Formula	Symmetry	Case	Method	Calculated band gap [eV]	experiment
BiCrI6	C2	-	LDA (VWN)	0.89	-
rhombohedral CIN	#160	-	DD-RSH-CAM	7.60	-
tetragonal Cu6Ca2P5	#139	-2.4% equibiaxial strain in (001), other strain components zero	r2SCAN+D3(BJ)	0.00	unstrained Cu6Ca2P5 (I4/mmm): band gap 0 eV (a metal, no gap)
La4RuAg2	C2/m	at 6 GPa	optB88-vdW	0.00	-
tetragonal WNbNaO6	#113	-	WC	2.46	-
monoclinic Ni5MoTaW	#8	-	HSE06	0.00	-
Pt2CuAl	P2/m	-2% uniaxial strain along [001]	v2-sregTM	0.00	-
cubic AlNiRu2	#225	+1% equibiaxial strain in (001)	revTPSS	0.00	-
kesterite SnZnCu2S4	-	external pressure of 8 GPa	r2SCAN0	2.61	-
orthorhombic PbSe	#63	-	HSE06@PBE	1.24	PbSe (phase not stated): band gap 0.27 eV (bulk)
rhombohedral ZnSiO3	#155	-0.5% equibiaxial strain in (0001)	PBEsol+D3	3.27	-
orthorhombic SnTi2PbO6	#38	-1.5% strain applied along the [100] axis	MVS	1.46	-